DFT results

We ran HSE06 hybrid DFT on antimony on the magnesium site (Sb_Mg) in antifluorite GeMg₂ (space group Fm-3m, #225) (1 in 32) and found that its computed largest energy gap near the Fermi level is 0.398 eV and its computed occupied-unoccupied gap is 0.000 eV. In the lab, undoped GeMg2 (Fm-3m) shows a band gap of 0.55 eV (polycrystal, thermal gap, extrapolated to 0 K).
When gallium on the cadmium site (Ga_Cd) (site 3 of 3) in Cd₆MgTe₇ (space group Cm, #8) (1 in 12) is calculated with HSE06 hybrid DFT, the computed largest energy gap near the Fermi level is 1.173 eV and the computed occupied-unoccupied gap is 0.000 eV.
We ran DD-r2SCANH on nitrogen on the oxygen site (N_O) (next to 2 Te) in CaO₄Te (space group Pbcn, #60) (1 in 32) and found that its computed largest energy gap near the Fermi level is 5.208 eV, its computed occupied-unoccupied gap is 5.208 eV, its net spin magnetic moment per cell is 1 μ_B and its largest atomic spin magnetic moment is 0.788 μ_B.
When antimony on the manganese site (Sb_Mn) in Cl₆MnNa₂Pb (space group R3, #146) (1 in 4) is calculated with r2SCAN meta-GGA, the computed largest energy gap near the Fermi level is 2.182 eV and the computed occupied-unoccupied gap is 0.000 eV.
We ran HSE06 hybrid DFT on a neutral Cs interstitial in Cs2AuBi (space group Cmcm) (32-atom cell) and found that its computed largest energy gap near the Fermi level is 1.013 eV and its computed occupied-unoccupied gap is 0.000 eV.
We ran DFT (PBEsol) on Cd₂InO₆Sb (space group R3, #146) and found that its computed largest energy gap near the Fermi level is 0.672 eV and its computed occupied-unoccupied gap is 0.672 eV.
We ran HSE06+D3(BJ) on indium on the silicon site (In_Si) in S₂Si (space group P2₁/c, #14) (1 in 12) and found that its computed largest energy gap near the Fermi level is 3.557 eV, its computed occupied-unoccupied gap is 0.175 eV, its net spin magnetic moment per cell is 1 μ_B and its largest atomic spin magnetic moment is 0.314 μ_B.
We ran DFT (PBEsol) on In substituting for Zn (site 3 of 3) in MgCd4Zn3S8 (space group P3m1) (11.1% In) and found that its computed largest energy gap near the Fermi level is 0.920 eV and its computed occupied-unoccupied gap is 0.000 eV.
We ran DFT (PBEsol) on AlGa₂InP₄ (space group Amm2, #38) and found that its computed largest energy gap near the Fermi level is 1.262 eV and its computed occupied-unoccupied gap is 1.262 eV.
We ran HSE06 hybrid DFT on a neutral vacant indium site (Va_In) (5-fold site) in a sheet of BiIn₃Te₆ (40-atom cell) (remark: doubtful: the cells may differ in a second way, such as a distortion that only some of them made, so their differences needn't come from the stated change) and found that its computed largest energy gap near the Fermi level is 0.981 eV.
When zirconium on the titanium site (Zr_Ti) in O₃TiV (space group R-3, #148) (1 in 8) is calculated with r2SCAN+rVV10, the computed largest energy gap near the Fermi level is 0.559 eV and the computed occupied-unoccupied gap is 0.559 eV.
We ran r2SCAN+D3(BJ) on Sn substituting for Cu in CuAlTe2 (space group I-42d) (1 in 10) and found that its computed largest energy gap near the Fermi level is 1.395 eV and its computed occupied-unoccupied gap is 0.000 eV. In experiments on undoped CuAlTe2 (I-42d), the band gap is 2.06 eV.
When Ba₂O₆PdZr (space group Fm-3m, #225) is calculated with PBE0, the computed largest energy gap near the Fermi level is 3.541 eV and the computed occupied-unoccupied gap is 3.541 eV.
We ran HSE06 hybrid DFT on iridium on the magnesium site (Ir_Mg) in chalcopyrite MgP₂Si (space group I-42d, #122) (1 in 10) (remark: doubtful) and found that its computed largest energy gap near the Fermi level is 0.497 eV. Experimentally, undoped MgP2Si (chalcopyrite, I-42d) has a band gap of 2.34 eV (UV-vis-NIR transmittance).
When a rubidium substitutional on potassium (site 1 of 2) in KSe (space group #189) (1 out of 18) is calculated with HSE06 hybrid DFT, the computed largest energy gap near the Fermi level is 1.705 eV and the computed occupied-unoccupied gap is 1.705 eV.
When antimony on the tellurium site (Sb_Te) (site 2 of 2) in Ag₂Ga₂SeTe₃ (space group C2, #5) (1 in 12) is calculated with HSE06 hybrid DFT, the computed largest energy gap near the Fermi level is 0.550 eV, the computed occupied-unoccupied gap is 0.349 eV, the net spin magnetic moment per cell is 1 μ_B and the largest atomic spin magnetic moment is 0.264 μ_B.